DFT results

LAK gives tetragonal Ir$_5$Au (P4/mmm, #123) a volume per atom of 15.3 A^3/atom.
rVV10 gives hexagonal W$_2$MoS$_6$ (P$\bar{6}$m2, #187) a volume per atom of 19.1 A^3/atom.
HSE12 predicts that tetragonal Fe$_2$ZnAl (I4/mmm, #139) (opposite spins on successive (110) layers) has a magnetization M of 0.10 μB per atom.
PBEsol+DMFT predicts that rhombohedral MnCo$_3$ (R$\bar{3}$m, #166) has a largest long-lived d-shell local moment in the paramagnetic state of 2.867 μB and a highest instantaneous on-site magnetic moment of the d electrons of 3.261 μB.
WC predicts that LaLiCdAs2 (P3m1) (-1.5% biaxial strain in the (0001) plane) has a calculated direct band gap of 0.998 eV.
DFT (r2SCAN) predicts that orthorhombic LaHfNO$_2$ (Pmma, #51) (at a pressure of 7.5 GPa) has a volume per atom of 13.5 A^3/atom.
BKS (force field) gives alpha-quartz SiO2 (P3221) a volume per atom of 12.7 A^3/atom. As measured, it has a volume of 12.55 Å³/atom (diffraction).
MACE-MPA-0 (machine-learned potential) gives Y2Sc2O (P4/mmm) (at 8 GPa) a volume per atom of 20.1 A^3/atom.